Calculated properties

With GGA-PBE, we obtain for the (001) surface plane of PtS2 (Pnnm, #58) (9.2 Å thin film) a density of states within about 0.2 eV of the Fermi level of 0.507 states/eV per atom.
With GGA-PBE, we obtain for Ti3Cr2N5 (C2/m) a net magnetic moment of 0.38 μB per atom.
With HSE06@PBE, we obtain for Y3InN4 (Pmmm, #47) a theoretical band gap of 1.99 eV.
With GGA-PBE, we obtain for ZnCdIn2Al2O8 (Imm2, #44) a formation energy of -1.95 eV per atom.
With PET-OMat-S (machine-learned potential), we obtain for FeGeNi4O8 (F-43m) (remark: not the ground state) a shear modulus (Hill average) of 61.24 GPa, a Young's modulus (Hill average) of 163.6 GPa, a highest zone-centre vibration of the computed cell of 650.4 cm⁻¹, an energy of mixing from FeNi2O4 and GeNi2O4 in the Fd-3m structure of 9.845 meV/atom, a Poisson's ratio (Hill average) of 0.335 and a longitudinal speed of sound in a polycrystal of 6.628 km/s.
As measured, HfO2 (phase not stated) has an electron affinity of 2.7 eV. With HSE06@PBE, we obtain for the (100) surface plane of tetragonal HfO2 (5.3 Å thin film) an electron affinity of 1.63 eV.
With r2SCAN+D3(BJ)-ATM, we obtain for SiGeO4 (P1, #1) a volume of 17.6 Å³ per atom.
With GGA-PBEsol, we obtain for Ag2AlGaSe4 (I-4) a longitudinal speed of sound in a polycrystal of 3.988 km/s, a transverse speed of sound in a polycrystal of 1.844 km/s and an elastic Debye temperature of 213.8 K.
With HSE03, we obtain for the (110) surface plane of ZrCoBi (F-43m, #216) (4.4 Å thin film) an electron affinity of 3.49 eV.
With HSEsol, we obtain for the (111) surface plane of cuprite-type Ag2O (10.9 Å thin film) an electron affinity of 4.36 eV.
Calculations on a neutral Co-on-Nb antisite in L12 NbCo3 (Pm-3m) (32-atom cell, Co-rich) with MACE-MPA-0 (machine-learned potential) yield a formation energy of 0.77 eV.
With GGA-PBE, we obtain for the (001) surface plane of alpha-MnS (Fm-3m, #225) (5.1 Å thin film) (remark: not the ground state) a net magnetic moment of 2.37 μB per atom.
With PET-MAD-S 1.6 (machine-learned potential), we obtain for a S atom occupying a Te lattice site in HfZrSe2Te2 (P2/m, #10) (1 in every 8 substituted) (remark: doubtful: it includes the strain energy of another functional's geometry) a substitution energy of -1.19 eV.
Experimentally, AlSb (phase not stated) has an ionisation energy of 5.22 eV (photothreshold). Calculations on the (10-10) surface plane of wurtzite AlSb (3.8 Å thin film) with GGA-PBEsol yield an ionization potential of 5.25 eV.
Measurements on PbF2 (Fm-3m) find a volume of 18.02 Å³/atom (diffraction). Calculations on beta-PbF2 with GGA-PBEsol yield a volume of 17.1 Å³ per atom.
Calculations on the (010) surface of Ge4S2SeTe (Cm) (9.9 Å film) with GGA-PBE yield an ionization potential of 4.86 eV.
Calculations on Ge substituting for Al in GaAlN2 (Pmc21) (1 in 8) with GGA-PBE yield a substitution energy of 4.34 eV.
Calculations on a neutral Nb-on-Lu antisite (site 2 of 2) in Lu2TaNbO8 (P2, #3) (supercell size: 24 atoms) with GGA-PBE yield a net spin moment of the cell of 1.999 μB and a largest spin moment on one atom of 1.131 μB.
Calculations on a neutral Pt interstitial in orthorhombic PtSi (Pnma) (32-atom cell, Si-rich) with PET-OMAD-S (machine-learned potential) yield a formation energy of 3.42 eV.
Calculations on a neutral Hg-on-Te antisite (site 2 of 3) in CdHg5Te6 (P31m, #157) (supercell size: 36 atoms) with PW91 yield a theoretical widest gap near the Fermi level of 0.228 eV and a theoretical gap between filled and empty levels of 0.026 eV.
Calculations on the (11-20) surface plane of Si3C (P3m1, #156) (5.1 Å thin film) with GGA-PBE yield a density of states within about 0.2 eV of the Fermi level of 0.477 states/eV per atom.
With GGA-PBE, we obtain for a neutral As vacancy in Al5P4As (I-4, #82) (supercell size: 40 atoms) a net spin moment of the cell of 0.998 μB and a largest spin moment on one atom of 0.037 μB.
With PET-OMat-S (machine-learned potential), we obtain for a neutral As vacancy in AuCoAs2 (P-3m1) (36-atom cell, from the pure elements) a formation energy of 1.08 eV.
Calculations on Cd2H3F (Pn-3m, #224) with r2SCAN meta-GGA yield a density of 5.850 g/cm³, a mean distance to the nearest neighbour of 2.249 Å, a lattice constant a of 5.194 Å, a mean distance from F to its 4 nearest neighbours of 2.249 Å and a mean distance from H to its 4 nearest neighbours of 2.249 Å.
With PBE+D3(BJ), we obtain for the (100) surface plane of Ga3Al2Sb5 (I-4m2, #119) (8.8 Å thin film) an electron affinity of 3.85 eV.
With MACE-MPA-0 (machine-learned potential), we obtain for Ti3CoNi2GeSi2 (Pm, #6) a volume of 13.4 Å³ per atom.
Calculations on the (110) surface plane of Mn2GaAl (Pmmm, #47) (13.0 Å thin film) with GGA-PBEsol yield a net magnetic moment of 1.29 μB per atom.
With PBEsol+D3, we obtain for CaCdF4 (Pmmn, #59) (remark: doubtful) a hole mass (harmonic mean over directions) of 2.829 m_e.
With r2SCAN meta-GGA, we obtain for FePt2Hg (P4/mmm, #123) (remark: doubtful: it includes the strain energy of another functional's geometry) a formation energy of -0.19 eV per atom.
In experiments on SiO2 (quartz, P3121), the mean surface energy is 0.78 J/m² (powder). With MACE-MPA-0 (machine-learned potential), we obtain for the (0001) surface of α-quartz SiO2 (P3221) (9.1 Å film) a surface energy of 2.20 J/m².
With GGA-PBE, we obtain for the (110) surface of orthorhombic CrVO4 (Cmcm) (4.6 Å film) an electron affinity of 6.16 eV.
Calculations on the (0001) surface plane of α-quartz GeO2 (P3121, #152) (7.7 Å thin film) with GGA-PBE yield a mean distance to the nearest neighbour of 1.771 Å, a distance between the film's outermost nuclei of 5.624 Å and a shortest distance between two atoms of 1.742 Å.